DFT results

RbSmTe₂ (R3̄m, rhombohedral) was studied in DFT-PBEsol, where its f-electron excitation energy to the unoccupied bands in the Hubbard-I approximation equals 6.6 eV.
Within DFT-r2SCAN, RbK₃Ni₄O₈ (Cmm2, orthorhombic) is found to have a maximum on-site magnetic moment of 1.71 μ_B and a saturation magnetic polarisation Js of 0.00 T.
MgGaSbTe (R3m, rhombohedral) was studied in r2SCAN+rVV10, where its theoretical density equals 4.60 g/cm³, its energy relative to competing phases equals 84 meV per atom and its cohesive energy (E_coh) equals 3.07 eV atom⁻¹.
CoSi2O5 (Cccm) was studied in r2SCAN+U, where its theoretical density equals 2.77 g/cm³ and its energy relative to competing phases equals 35 meV per atom.
Within r2SCAN+rVV10, Bi₃O₄I (P4/mmm, tetragonal) is found to have a volume per atom of 18.9 Å³/atom.
Within DFT-PBE, L12 Fe₃Ge is found to have a magnetic moment of 1.60 Bohr magnetons per atom. In the lab, it shows a net moment of 1.65 μB/atom (by magnetisation measurements).
Zr₃Pt₄Sb₄ (I4̄2m, tetragonal) was studied in DFT-r2SCAN, where its theoretical density equals 10.03 g/cm³ and its cohesive energy (E_coh) equals 5.56 eV atom⁻¹.
CsCaBi (P6̄2m, hexagonal) was studied in HSEsol, where its theoretical density equals 5.08 g/cm³ and its energy relative to competing phases equals 236 meV per atom.
Within DFT-PBE, PdO (palladium monoxide) (P4₂/m, tetragonal) is found to have a bulk modulus B0 of 169 GPa.
Within HSEsol, LuAgMg₃S₅ (Cm, monoclinic) is found to have a ΔHf of -1.55 eV atom⁻¹.
Within DFT-r2SCAN, GdAu₂ (P6/mmm, hexagonal) is found to have a maximum on-site magnetic moment of 7.18 μ_B, a saturation magnetic polarisation Js of 1.32 T, a Fermi-level spin polarization magnitude of 9 % and an energetic preference for ferromagnetism over the lowest-lying alternative ordering of 12 meV per magnetic atom.
Within r2SCAN+rVV10, TlCl₃ (thallium trichloride) (P6₃/m, hexagonal) is found to have a theoretical density of 4.61 g/cm³, an energy relative to competing phases of 90 meV per atom and a cohesive energy (E_coh) of 2.42 eV atom⁻¹. Experimentally, TlCl3 (C2/m) has a cohesive energy of 2.23 eV per atom (heats of formation). Experimentally, TlCl3 (monoclinic, C2/m) has a density of 4.7 g/cm³.
Rb₄CO₂(C₂O₄)₂ (P2/m, monoclinic) (gap: HSE06, wavelength: 589, thickness: 500) was studied in an independent-particle absorption spectrum (r2SCAN, shifted to HSE06's gap), where its calculated absorption onset offset E_onset − Eg equals 1.48 eV, its spread in the absorption edge across light polarizations equals 0.56 eV, its optical absorption coefficient α at 589 nm equals 0.00 per μm, its theoretical maximum solar cell efficiency for a film 500 nm thick equals 0.0 %, its index of refraction n for 589 nm light equals 1.56 and its birefringence Δn at 589 nm equals 0.264.
BaVO₃ (P6₃/mmc, hexagonal) was studied in DFT-r2SCAN, where its magnetic moment equals 0.00 Bohr magnetons per atom.
Within DFT-r2SCAN, Gd3FeO6 (Cmc21) is found to have a magnetic moment of 1.60 Bohr magnetons per atom.
TbRhBi (Pnma, orthorhombic) (non-spin-polarized) was studied in DFT-r2SCAN, where its theoretical density equals 11.61 g/cm³ and its DOS(EF) equals 0.508 per eV per atom.